Calculated properties

cubic Cs2SnI6 (Fm-3m)
functional: GGA-PBEsol
enthalpy of formation: -1.13 eV atom⁻¹

orthorhombic InTlTeSe (Ima2)
functional: LDA
remark: doubtful: it includes the strain energy of another functional's geometry
enthalpy of formation: -0.38 eV atom⁻¹

rhombohedral Co3PdNi3 (R3)
functional: AM05
remark: doubtful: it includes the strain energy of another functional's geometry
enthalpy of formation: 0.04 eV atom⁻¹

orthorhombic Na2CaSe2 (Ibam)
functional: LDA
enthalpy of formation: -1.29 eV atom⁻¹

hexagonal BaAuAs (P6_3/mmc)
functional: SCAN
remark: doubtful: it includes the strain energy of another functional's geometry
enthalpy of formation: -1.15 eV atom⁻¹

HfTa2C2Si (P3m1)
functional: GGA-PBE
enthalpy of formation: -0.60 eV atom⁻¹

M'-type YTaO4, P2/c before relaxation
functional: GGA-PBE
remark: doubtful: it includes the strain energy of another functional's geometry
enthalpy of formation: -3.34 eV atom⁻¹
observed: formation enthalpy = -2067 kJ/mol (M' monoclinic, powder, 298 K, oxide melt solution calorimetry with literature oxide enthalpies)

rhombohedral RuNi3GeSi3 (R3)
functional: LDA
enthalpy of formation: -0.52 eV atom⁻¹

Mn2CoCuGe2 (P-6m2)
functional: GGA-PBE
remark: doubtful: it includes the strain energy of another functional's geometry
enthalpy of formation: -0.05 eV atom⁻¹

tetragonal ordered Sn0.1Si0.4Ge0.5 (I-4m2)
functional: PET-OMat-S (machine-learned potential)
enthalpy of formation: 0.06 eV atom⁻¹

trigonal AlBN2 (P3m1)
functional: PET-MAD-S 1.6 (machine-learned potential)
remark: doubtful: it includes the strain energy of another functional's geometry
enthalpy of formation: -0.70 eV atom⁻¹

Li2PbGeTe4 (I-4)
functional: r²SCAN
remark: doubtful: it includes the strain energy of another functional's geometry
enthalpy of formation: -0.50 eV atom⁻¹

orthorhombic TiTaGeSi3 (C222)
functional: PET-OMat-S (machine-learned potential)
enthalpy of formation: -0.45 eV atom⁻¹

trigonal ordered ZnSe0.75Te0.25 (P3m1)
functional: GGA-PBE
enthalpy of formation: -0.63 eV atom⁻¹

orthorhombic ordered Ti0.75Zr0.25Si (Pmmm)
functional: PET-OMAD-S (machine-learned potential)
enthalpy of formation: -0.60 eV atom⁻¹

trigonal RuNi3Si2 (P-3m1)
functional: GGA-PBE
enthalpy of formation: -0.49 eV atom⁻¹

rhombohedral K4SnP2 (R-3m)
functional: PBEsol+D3
remark: doubtful: it includes the strain energy of another functional's geometry
enthalpy of formation: -0.16 eV atom⁻¹

trigonal Cd2AsI (P3m1)
functional: LDA
enthalpy of formation: -0.29 eV atom⁻¹

orthorhombic SnSSe (Imma)
functional: r2SCAN+rVV10
remark: doubtful: it includes the strain energy of another functional's geometry
enthalpy of formation: -0.51 eV atom⁻¹

tetragonal BaSnO2Cl2 (P4mm)
functional: MACE-MPA-0 (machine-learned potential)
enthalpy of formation: -1.74 eV atom⁻¹

Cu5NiSn2 (Pm)
functional: PET-OMat-S (machine-learned potential)
enthalpy of formation: -0.04 eV atom⁻¹

rhombohedral ordered Sn0.5Si0.5C (R3m)
functional: SevenNet-l3i5 (machine-learned potential)
enthalpy of formation: 0.41 eV atom⁻¹

trigonal Cs4RhPtF12 (P-3m1)
functional: r²SCAN
remark: doubtful: it includes the strain energy of another functional's geometry
enthalpy of formation: -2.43 eV atom⁻¹

monoclinic ordered Mg0.25Cd0.25Zn0.5Te (Pm)
functional: RPBE+D3
enthalpy of formation: -0.49 eV atom⁻¹